trigonal MoMnCrO6 [P312] was studied in r²SCAN (remark: not the ground state), where its magnetic moment equals 0.78 μB/atom. Within PBEsol, Ir3Sn7 [Im-3m] is found to have a volume of 20.7 Å³/atom. When it is measured, the volume is 20.45 Å³/atom (diffraction).